Calculated properties

## tetragonal Rh₂Au₃ in I4/mmm, #139
WC results
density of states within about 0.2 eV of the Fermi level: 1.182 states/eV per atom
spin polarisation near the Fermi level: -30.39 %
largest spin moment on one atom: 0.628 μB

## tetragonal NaAu₂Cl₃ in I4/mmm, #139, in the NaAg₂Cl₃ lattice
DFT-LDA results
density of states within about 0.2 eV of the Fermi level: 0.213 states/eV per atom

## YMn2Si2 in I4/mmm, on the lattice of ScMn2Si2
DFT-LDA results
density of states within about 0.2 eV of the Fermi level: 0.563 states/eV per atom
spin polarisation near the Fermi level: 26.48 %
largest spin moment on one atom: 1.530 μB
experiment: unstrained YMn2Si2 (I4/mmm): ordered moment 2.4 μB (for Mn, 80 K, neutron powder diffraction)

## rhombohedral LaAgZn₂ in R3m, #160
HSE12s results
density of states within about 0.2 eV of the Fermi level: 0.723 states/eV per atom
mean Fermi velocity: 4.222 10⁵ m/s